First-principles data

crystal; symmetry; case; experimental value; functional; remark; result
PrNi3Ga2; P-62m; -; -; DFT-PBE; -; volume 15.8 A^3/atom
YNiBi; F-43m; using the YPdBi cell parameters; -; vdW-DF2; -; total magnetic moment per atom 0.00 μB/atom
cubic perovskite LiBaH3; -; -; -; SevenNet-0+D3(BJ) (machine-learned potential); -; "longitudinal sound speed in the polycrystalline material 4.658 km/s; polycrystalline transverse sound velocity 2.819 km/s; Debye temperature from elastic wave velocities 401.9 K"
MgSnO3; R3m; +2% biaxial strain in the (0001) plane, other dimensions held; -; rev-vdW-DF2; -; "E(ε) − E(0) 11.79 meV per atom; mean in-plane stress (negative in compression) 6.693 GPa"
Ag5PdSn2; Pm; -; -; PET-OMat-S (machine-learned potential); without LO-TO splitting; maximum zone-center phonon frequency (no LO-TO splitting) 154 cm^-1
LaSbN2Br2; Pmm2; -; -; PBE+D4; doubtful: the average over energy may be far from the value at the Fermi level itself, and can even change the other way; near-Fermi-level density of states (DOS, window half-width ≈ 0.2 eV) 0.294 states/eV per atom
hexagonal GaN; -; ε_biax = +1.5% in the (0001) plane, all other strains zero; unstrained GaN (wurtzite, P63mc): band gap 3.4 eV (at Γ); HSE06@PBE; -; calculated band gap 2.96 eV
HfNb4VN6; P3m1; -; -; DFT-PBEsol; -; "crystallographic density Dx 9.206 g cm⁻³; avg. NN distance rNN 2.166 Å; cell parameter a 3.078 Å; lattice constant c 15.06 Å; avg. NN distance at the Hf site (6 neighbors) 2.199 Å"
HfTi3S8; P-4m2; -; -; GFN1-xTB (tight binding); -; volume 17.8 A^3/atom
NbTi3C2Si2; Pmm2; ε_biax = +1% in the (010) plane, all other strains zero; -; DFT-PBEsol; -; "near-Fermi-level density of states (DOS, window half-width ≈ 0.2 eV) 0.684 states/eV per atom; E(ε) − E(0) 2.946 meV per atom; mean in-plane stress (negative in compression) 3.486 GPa"
HfGeSiS6; P2; -; -; MACE-MPA-0 (machine-learned potential); -; volume 32.3 A^3/atom
Cd2Hg2SeSTe2; Pmm2; -0.75% (010) biaxial strain; -; PET-MAD-S 1.6 (machine-learned potential); -; "E(ε) − E(0) 0.817 meV per atom; mean in-plane stress (negative in compression) -0.544 GPa"
B2 LaHg; -; -; -; DFT (r2SCAN); -; "near-Fermi-level density of states (DOS, window half-width ≈ 0.2 eV) 1.417 states/eV per atom; avg. Fermi velocity vF 3.079 10⁵ m/s"
YIn4N5; C2/m; -; -; DFT (LDA); -; calculated band gap 0.42 eV
ZrNbCu2; Pmma; -; -; PET-OMat-S (machine-learned potential); -; lowest optical phonon frequency at Γ (imaginary shown as negative) 37.09 cm^-1
Mn3SnO; P-4m2; -; -; DFT-PBE; -; volume 14.6 A^3/atom
ordered Ga1.5Al0.5O3; Cm; -1.5% (010) biaxial strain; -; DFT-PBEsol; -; "distance from Al to its farthest first-shell neighbor 1.792 Å; (010) out-of-plane strain 0.924 %"
Ag2HN; R3m; -; -; PET-MAD-S 1.6 (machine-learned potential); without LO-TO splitting; maximum zone-center phonon frequency (no LO-TO splitting) 3237 cm^-1
YTaO4; P-4m2; at 8 GPa; YTaO4 (P2/c) at ambient pressure: volume 12.21 Å³/atom (diffraction); MACE-MPA-0 (machine-learned potential); -; volume 11.2 A^3/atom
tetragonal GeO2; -; -; highest zone-centre phonon 873 cm⁻¹ (rutile-type, 300 K, micro-Raman spectroscopy); DFT-PBE; without LO-TO splitting; maximum zone-center phonon frequency (no LO-TO splitting) 786 cm^-1
ilmenite LiNbO3; -; +1.2% (0001) biaxial strain; -; DFT-PBEsol; -; lowest optical phonon frequency at Γ (imaginary shown as negative) 166.5 cm^-1
ordered Sn0.25Si0.75; R3m; +1.5% [0001] uniaxial strain; -; DFT-PBEsol; -; "E(ε) − E(0) 2.292 meV per atom; uniaxial stress (tension positive) 2.079 GPa"
Sc4GaAl3N8; Pm; -; -; DFT-PBEsol; -; "cell parameter a 6.066 Å; lattice parameter b 3.052 Å; lattice constant c 9.144 Å; crystallographic density Dx 4.593 g cm⁻³; avg. NN distance rNN 2.078 Å; β (conventional cell) 109.1 deg"
CsSnIBr2 perovskite; P4/mmm; +1% [110] uniaxial strain; unstrained CsSnIBr2 (alloy, Pm-3m): band gap 1.65 eV (optical absorption onset); B3LYP; -; calculated band gap 1.53 eV
Mg2GeO4; P-3m1; +1% biaxial strain in the (0001) plane, other dimensions held; -; DFT-PBE; -; "E(ε) − E(0) 1.310 meV per atom; mean in-plane stress (negative in compression) 2.201 GPa"
Ga2AlP3; I-4m2; -; -; DFT-PBE; -; "cell parameter a 3.895 Å; lattice constant c 16.50 Å; crystallographic density Dx 3.442 g cm⁻³; avg. NN distance rNN 2.382 Å; shortest center-to-vertex distance in the Ga coordination polyhedron 2.384 Å; distance from Ga to its farthest first-shell neighbor 2.388 Å"
antifluorite Li2Se; Fm-3m; -; volume 18.05 Å³/atom (diffraction); DFT-PBE; -; volume 18.1 A^3/atom
BaAl2ZrO6; P2_1/m; using the BaAl2TiO6 cell parameters; -; DFT-PBEsol; -; electron effective mass 0.63 m₀
ordered HgTe0.25Se0.75; P-43m; +2% (001) biaxial strain; -; DFT-PBEsol; -; volume 30.6 A^3/atom
tetragonal LaVO4; -; -; -; DFT (r2SCAN); -; electron effective mass 1.24 m₀
Mo3VSe8; Pmm2; -; -; PBE+D3(BJ); -; volume 19.4 A^3/atom
HfTaN; Pm; -; -; SCAN; -; near-Fermi-level density of states (DOS, window half-width ≈ 0.4 eV) 0.332 states/eV per atom